Simulation summary

## cadmium iodide (space group P4₂/nmc)
DFT (LDA) results
volume: 38.5 Å3/atom
observed: CdI2 (P3m1): volume = 35.47 Å³/atom (diffraction)

## NbMnSi (space group P-62m)
vdW-DF-cx results
total magnetic moment per atom: 0.21 μB per atom

## Ga₂TeSe (space group P-3m1), (0001) in-plane biaxial strain of +1.2%
PBE+D3(BJ) results
strain-induced change in total energy: 2.054 meV atom⁻¹
mean in-plane normal stress in the tension-positive convention: 1.087 GPa

## Pb₂MgSSe₂ (space group Immm), (010) in-plane biaxial strain of +1%
DFT-r2SCAN results
calculated energy band gap: 0.97 eV

## LaNd3Zr4O14 (space group R-3m), -3% biaxial strain in the (11-20) plane
DFT-PBEsol results
largest single-site spin moment (m_max): 2.830 μ_B
mean in-plane normal stress in the tension-positive convention: -9.970 GPa

## W₃Ta₃PtAg (space group Pmmm), (001) in-plane biaxial strain of -2.25%, no out-of-plane cell relaxation
DFT-r2SCAN results
density of states within about 0.2 eV of the Fermi energy: 0.728 states/eV per atom
mean in-plane normal stress in the tension-positive convention: -14.16 GPa

## Pt2Mo2Se5Te3 (space group P3m1)
r2SCAN+rVV10 results
density of states within about 0.4 eV of the Fermi energy: 0.390 states/eV per atom

## CdHgBe2S4 (space group P3m1)
DFT-PBE results
volume: 20.0 Å3/atom

## AuAlC₂O₆ (space group R-3)
MACE-MPA-0 (machine-learned potential) results
remark: doubtful: it relaxed to a cell whose proportions differ from the given one's by over 8%
formation energy: -1.56 eV atom⁻¹

## MgZnTe₂ (space group R3m), ε_[11-20] = -1.5%, uniaxial
PW91 results
calculated direct band gap: 1.322 eV

## MnGeS2 (space group C2/m)
DFT-PBE results
formation energy: -0.35 eV atom⁻¹

## Ta6C2N (space group P312), -0.75% biaxial strain in the (0001) plane
DFT-PBE results
volume: 13.6 Å3/atom

## Au₇Ag₃Sn₂Bi₃ (space group P3m1), at 6 GPa
DFT-PBE results
dilatation ΔV/V: -6.710 %

## HfSnS₂Se₂ (space group P3m1), at 1 GPa
GW (G0W0@PBE) results
calculated direct band gap: 1.979 eV

## Sc₂InAl₂N₅ (space group R-3m), ε_[0001] = +1%, uniaxial
DFT-PBEsol results
lowest ω_opt(Γ) (< 0 if imaginary): 107.9 cm^-1

## CaCuP (space group P6₃/mmc), ε_[0001] = -1.5%, uniaxial
PET-OMAD-S (machine-learned potential) results
remark: without LO-TO splitting
maximum zone-center phonon frequency (no LO-TO splitting): 300 cm^-1

## Cs₂CuMnF₆ (space group R3m)
PBE+U results
unit-cell edge length a: 6.290 angstrom
unit-cell parameter c: 30.59 angstrom

## In₂Ge₂O₅ (space group P-3m1)
rVV10 results
theoretical density: 6.013 g/cm3
mean nearest-neighbor separation: 2.274 angstrom
unit-cell edge length a: 3.390 angstrom
unit-cell parameter c: 12.62 angstrom
mean bond length between the In site and its 3 nearest neighbours: 2.110 angstrom

## Li₄NbAg₃O₈ (space group C2/m)
revPBE results
volume: 11.8 Å3/atom

## ReMoO₅ (space group Cc), (100) in-plane biaxial strain of +2%
MACE-MPA-0 (machine-learned potential) results
strain-induced change in total energy: 6.641 meV atom⁻¹
mean in-plane normal stress in the tension-positive convention: 4.149 GPa

## KTaO3 (space group Pm-3m), +0.8% biaxial strain in the (111) plane
DFT-PBEsol results
remark: doubtful
lowest ω_opt(Γ) (< 0 if imaginary): 50.62 cm^-1

## CrTi₅ZrN₇ (space group I4mm)
MACE-MPA-0 (machine-learned potential) results
bulk elastic modulus: 228 GPa

## Hf3CN2 (space group P21/m)
DFT-PBEsol results
volume: 11.6 Å3/atom

## Hf₂NTe (space group Pmm2)
DFT-PBE results
formation energy: -0.67 eV atom⁻¹